Simulation summary

With DFT-r2SCAN, we obtain for BiGaO3 (Pcca) (-1.2% uniaxial strain along [001]) an atomic volume of 13.8 Å³/atom.

Calculations on SrZn2SiAs (I4mm) with optB88-vdW yield an atomic volume of 20.8 Å³/atom.

With DFT-HSE06, we obtain for AgCdAsO4 (I-4) an atomic volume of 17.2 Å³/atom.

With rev-vdW-DF2, we obtain for YCdInO4 (yttrium cadmium indium oxide) (R3m) an atomic volume of 15.4 Å³/atom.

Calculations on BaCo2Sn2 intermetallic (I4/mmm) with SevenNet-l3i5 (machine-learned potential) yield an atomic volume of 23.6 Å³/atom.

With DFT-HSE06, we obtain for ordered Ag2ZnIn0.5Ga0.5 (Cmmm) ([001] axis strained uniaxially by +0.75%) an atomic volume of 17.5 Å³/atom.

With PET-OMAD-S (machine-learned potential), we obtain for ordered Sr0.8Ba0.2S (I4/mmm) an atomic volume of 27.8 Å³/atom.

With DFT-HSE06, we obtain for dolomite-type Cd0.5Mg0.5CO3 an atomic volume of 10.4 Å³/atom. Experiment gives it a volume of 10.30 Å³/atom (diffraction).